## MoReS3Se (P3m1, no. 156)
vdW-DF-C09 results
net spin moment: 0.1 μB per atom

## vanadium diboride (P6/mmm, no. 191), in the TaB2 lattice
DFT (PBEsol) results
elastic-constant Debye temperature T_D: 911.3 K
lab value: unstrained VB2 (P6/mmm): Debye temperature = 810 K (calorimetric, low temperature, acoustic modes only convention, low-temperature heat capacity)

## Nb2O5 (Pmmn), +2.25% biaxial strain in the (010) plane
DFT (PBE) results
CBM effective mass: 0.80 mₑ
lab value: unstrained Nb2O5 (phase not stated): electron mass = 3 m_e (density-of-states)

## 2H-gallium monoarsenide, +6.75% [11-20]/[1-100] shear strain
GW (G0W0 from PBE) results
computed energy gap: 0.9 eV
lab value: unstrained GaAs (zincblende, F-43m): band gap = 1.43 eV

## cadmium tin bromide CdSnBr6, ultrathin sheet, in the ZnSnBr6 lattice
r2SCAN meta-GGA results
IP: 7.5 eV

## Fe-Sn compound Fe3Sn (Fm-3m, no. 225), magnetic ordering: ferromagnetic
DFT (PBEsol) results
lattice parameter a: 5.928 Å
volumetric mass density: 9.126 g/cm³
avg. NN distance r_NN: 2.567 Å

## C2HfN3Zr4 (R-3m, no. 166), uniaxially strained by +3.6% along [0001]
DFT (PBE) results
volume: 13 Å3/atom

## hafnium tantalum carbide HfTa2C3 (P-3m1, no. 164), uniaxially strained by -1.5% along [1-100]
DFT (PBEsol) results
volume: 11 Å3/atom

## Al3AsSb2 (P3m1, no. 156), biaxial ε_∥ = -1%, (10-10) plane
PBE+D3 results
harmonic mean of the directional hole effective masses: 0.190 mₑ

## cinnabar-type mercury(II) selenide
PET-MAD-S 1.6+D3(BJ) (machine-learned potential) results
volume: 27 Å3/atom
lab value: HgSe (F-43m): volume = 28.15 Å³/atom (diffraction)

## GaAl2Sb2As (Imm2)
r2SCAN meta-GGA results
CBM effective mass: 0.17 mₑ

## aluminum gallium nitride AlGa2N3 (Cm, no. 8)
SevenNet-l3i5 (machine-learned potential) results
volume: 11 Å3/atom